According to SCAN, Ir2GaSb (#187) (+4.5% shear strain between [11-20] and [1-100]) has a calculated band gap of 0.00 eV.

According to WC, InAlO3 (#160) has a calculated smallest direct gap of 2.398 eV.

According to PET-MAD-S 1.6 (machine-learned potential), cubic ScN (+1.5% uniaxial strain along [001], other dimensions held) has an energy relative to the unstrained cell of 2.951 meV/atom and a uniaxial stress, positive in tension of 5.599 GPa.

According to SCAN, ordered Sn0.3125Ge0.4375Si0.25 (#156) (remark: doubtful: it includes the strain energy of another functional's geometry) has a formation energy of 0.14 eV/atom.

At the r²SCAN level, AlB2-type YB2 (#191) (-3% uniaxial strain along [11-20]) shows a lowest optical phonon at the zone centre (negative if imaginary) of 350.0 cm⁻¹.

At the GGA-PBEsol level, W2AlN3 (Immm) shows a density of states within about 0.4 eV of the Fermi level of 0.243 states/eV per atom.

At the GGA-PBE level, half-Heusler LaPtBi (F-43m) (remark: without LO-TO splitting) shows a highest zone-center phonon of 126 cm-1.

According to DFT-LDA, SnGe4SiN8 (#160) (remark: doubtful: it includes the strain energy of another functional's geometry) has a formation energy of -0.42 eV/atom.

According to optB88-vdW, YSc2InN4 (#166) (-3.6% uniaxial strain along [0001]) has a hole mass (harmonic mean over directions) of 0.605 m_e.

According to GGA-PBE, AgCuIn2Se4 (#40) has an energy relative to the I-4 order of 36.62 meV/atom.

At the GGA-PBEsol level, SiC (#156) shows a volume of 10.3 Å³/atom. Experimentally, SiC (R3m) has a volume of 10.36 Å³/atom (diffraction).

At the GGA-PBE level, ScAuGa (P63mc) shows a volume of 18.6 Å³/atom.

At the GGA-PBE level, HgZnSeTe (#160) (-1.2% biaxial strain in the (0001) plane) shows a calculated band gap of 0.00 eV.

At the GGA-PBE level, HfSiC2 (#156) (P3m1 order with 12% unlike pairs) shows a formation energy of -0.15 eV/atom.

According to GGA-PBE, cubic Rb2SnI6 has a volume of 46.6 Å³/atom. Experiment gives it a volume of 43.36 Å³/atom (diffraction).

According to optB88-vdW, InS (#160) has a bulk modulus of 30 GPa.

At the AM05 level, Ir2PtNiSi4 (#6) (-3% biaxial strain in the (100) plane, other dimensions held) shows a density of states within about 0.2 eV of the Fermi level of 0.242 states/eV per atom, an energy relative to the unstrained cell of 41.51 meV/atom and a mean in-plane stress, positive in tension of -17.25 GPa.

According to PET-OMAD-S (machine-learned potential), ordered Zr0.5Ti0.5O2 (#115) (at 2 GPa) has a volume of 10.3 Å³/atom.

At the PET-OMAD-S (machine-learned potential) level, PbGe (#186) (at 4.5 GPa) shows an enthalpy relative to the NiAs type structure of 114.8 meV/atom.

According to GGA-PBE, ordered Si0.5Ge0.25Sn0.25 (#8) has a volume of 25.2 Å³/atom.

At the DFT-LDA level, Ge2Al2O5 (#164) shows a calculated band gap of 0.00 eV.

At the r²SCAN level, La2AlNiO6 (#123) (-0.5% biaxial strain in the (001) plane) shows a density of states within about 0.2 eV of the Fermi level of 0.115 states/eV per atom and a spin polarisation near the Fermi level of -4.99 %.

At the GGA-PBEsol level, Rb2PtC2 (#164) (remark: doubtful) shows a static dielectric constant of 14.3.

According to r²SCAN, Na2VTeO6 (#146) has a largest spin moment on one atom of 0.950 μB.